DFT results

Q: What does HSE06+D3 give for a nanosheet of titanium(IV) sulfide (TiS₂) (space group P6₃mc) (2 layers thick)?
A: The calculated smallest direct gap is 1.107 eV.

Q: What does HISS give for SnHgSe₂ (space group R3m)?
A: The calculated smallest direct gap is 0.806 eV.

Task: estimate the mBEEF result for HgZn₄S₄Se(100) surface (space group Imm2) (7.8 Å thick film).
Answer: calculated smallest direct gap 1.921 eV

Q: What does r2SCAN+rVV10 give for a nanosheet of SiSTe (space group P2₁/c) (2 layers thick)?
A: The calculated smallest direct gap is 2.416 eV.

Q: What does SG4 give for the (11-20) surface of Pb2SnS2Te (space group P-3m1) (8.5 Å film)?
A: The calculated smallest direct gap is 1.100 eV.

Q: What does HISS give for the (010) surface of In4GaAs4Sb (space group Cm) (4.3 Å film)?
A: The calculated smallest direct gap is 2.385 eV.

Task: estimate the HISS result for ZnAlPS(11-20) surface (space group R3m) (17.2 Å thick film).
Answer: calculated smallest direct gap 3.275 eV

Task: estimate the HSEsol result for GaAs (space group P42/mnm).
Answer: calculated smallest direct gap 1.244 eV
As measured, GaAs (zincblende, F-43m) has a band gap of 1.42 eV (297 K, earlier measurement quoted from literature).

Q: What does HSE06+D3 give for a nanosheet of ZrSSe (space group P2/m) (2 layers thick)?
A: The calculated smallest direct gap is 1.405 eV.

Task: estimate the GAM result for a film, in (110) orientation, of ordered Mg₀.₅Zn₀.₅Te (ca. 11 Å thick, outermost tellurium exchanged for selenium).
Answer: calculated smallest direct gap 1.594 eV

Q: What does HISS give for lanthanum disilicate (La₂Si₂O₇) (space group C2/m)?
A: The calculated smallest direct gap is 7.155 eV.

Task: estimate the r2SCAN+rVV10 result for the (11-20) surface of KZnP (space group P-6m2) (12.1 Å film).
Answer: calculated smallest direct gap 1.533 eV